Simulation summary

LDA predicts that beta-Sn3N4 in P63/m, #176 (remark: doubtful: the gap is so narrow that the bands may be inverted) has a mean electron mass of 0.09 m_e.
PBE+D3(BJ) gives W2Mo2S3Te5 in Pm, #6 (-1.5% [100] uniaxial strain) an energy relative to the unstrained cell of 2.570 meV/atom and a uniaxial stress, positive in tension of -2.415 GPa.
PBEsol predicts that InGaSb2 in P3m1, #156 (remark: doubtful) has an elastic constant C44 of 19.54 GPa, a Poisson's ratio (Hill average) of 0.277, a Vickers hardness (empirical estimate) of 3.631 GPa, a longitudinal speed of sound in a polycrystal of 3.721 km/s, a transverse speed of sound in a polycrystal of 2.067 km/s and an elastic Debye temperature of 216.9 K.
LAK gives LaAgO3 in Pm-3m (remark: doubtful) a density of states within about 0.2 eV of the Fermi level of 0.168 states/eV per atom.
MACE-MPA-0 (machine-learned potential) predicts that NaLaTi2S6 in Amm2, #38 has a lowest optical phonon at the zone centre (negative if imaginary) of -57.35 cm⁻¹.
PBEsol predicts that B2 TiRu in Pm-3m, #221 has a density of states within about 0.2 eV of the Fermi level of 0.254 states/eV per atom, a mean Fermi velocity of 7.322 10⁵ m/s, a shear modulus (Hill average) of 116.3 GPa, a Young's modulus (Hill average) of 299.4 GPa, an elastic constant C11 of 447.9 GPa and an elastic constant C12 of 127.8 GPa.
PBE0@PBE gives anatase HfO2 in I41/amd a calculated smallest direct gap of 7.261 eV. Experimentally, HfO2 (monoclinic, P21/c) has a smallest direct gap of 5.61 eV (powder, 300 K, diffuse reflectance).
PBE gives In5PAs2Sb2 in R3m, #160 an energy of formation of -0.16 eV/atom.
PBEsol predicts that TaMo2N3 in P-3m1, #164 (-1.5% (10-10) biaxial strain) has a volume of 9.9 Å³/atom.
r2SCAN gives GaY2BN4 in Pm, #6 (remark: doubtful) a hole mass (harmonic mean over directions) of 0.692 m_e.
PET-OMat-S (machine-learned potential) predicts that Ga4P3As in Cm, #8 has a volume of 21.6 Å³/atom.
SCAN predicts that BaPbGe2O6 in P4/mmm, #123 (remark: doubtful) has a density of states within about 0.2 eV of the Fermi level of 0.015 states/eV per atom.
PBE gives ScIn3N4 in Pm-3m (-3% biaxial strain in the (001) plane) an energy relative to the unstrained cell of 22.30 meV/atom and a mean in-plane stress, positive in tension of -9.945 GPa.
LDA (VWN) gives ZrRuN2 in P-3m1, #164 a calculated band gap of 0.00 eV.
PBE predicts that LaLuO3 in P3m1, #156 has a calculated smallest direct gap of 4.311 eV. When LaLuO3 (Pnma) is measured, the optical gap is 5.6 eV (at an unstated temperature, on a single crystal).
LDA gives Ca3Al in Fm-3m, #225 a bulk modulus of 29 GPa.
LDA gives Ni6SbTe2 in I4mm, #107 (+2% (110) biaxial strain) a volume of 14.7 Å³/atom.
r²SCAN+SOC gives B1 InN (cell parameters taken from ScN) a bulk modulus of 290 GPa. As measured, unstrained InN (Fm-3m) has a bulk modulus of 170 GPa.
AM05 gives FeRu in P4/nmm a volume of 12.0 Å³/atom.
PBE gives Ge5SiN8 in Pm (+1.5% uniaxial strain along [010]) a lattice constant a of 8.008 Å, a lattice constant b of 3.125 Å, a lattice constant c of 8.026 Å, a density of 4.799 g/cm³, a mean distance to the nearest neighbour of 1.825 Å and a shortest distance from Si to its first shell of neighbours of 1.746 Å.
PBEsol predicts that CrCo2Al in Fm-3m, #225 (+1.6% (001) biaxial strain) has a volume of 11.3 Å³/atom.
PBE+D3(BJ) predicts that monoclinic NaOH has a volume of 10.2 Å³/atom. Experiment gives it a volume of 10.98 Å³/atom (diffraction).
PBEsol gives nisbite (NiSb2) a density of states within about 0.2 eV of the Fermi level of 0.410 states/eV per atom.
PBEsol predicts that CaTiO3 in R3m, #160 has a volume of 11.5 Å³/atom. In experiments on CaTiO3 (Pnma), the volume is 11.18 Å³/atom (298 K, diffraction).
MEAM (force field) predicts that MnFe5Ni6 in P4/mmm, #123 (-2% (001) biaxial strain) has an energy relative to the unstrained cell of 9.958 meV/atom and a mean in-plane stress, positive in tension of -7.179 GPa.
LDA gives Cu in I4/mmm a density of states within about 0.2 eV of the Fermi level of 0.296 states/eV per atom, a mean Fermi velocity of 11.08 10⁵ m/s and an energy relative to the bcc structure of -2.49 meV/atom.
PBEsol gives Ti3SiO8 in C2/m, #12 (-2% (001) biaxial strain) a longest distance from O to its first shell of neighbours of 1.981 Å and a strain normal to the (001) plane of 2.278 %.
r2SCAN predicts that KCu2NbSe4 in Ama2 (remark: doubtful) has a mean electron mass of 1.49 m_e.
GW (G0W0@PBE) gives ScInN2 in R-3m, #166 (8 GPa) a calculated band gap of 3.01 eV.
PBE gives LiBiSn2O6 in P4/mmm (remark: without LO-TO splitting) a top optical phonon of 745 cm-1.
PBEsol gives SnGeS2 in R-3m a density of 4.997 g/cm³, a mean distance to the nearest neighbour of 2.735 Å, a lattice constant a of 3.904 Å, a lattice constant c of 19.30 Å and a mean distance from the S site to its 6 nearest neighbours of 2.771 Å.
PBEsol gives Ru2CoPtAl4 in Cmmm, #65 an energy of formation of -0.76 eV/atom.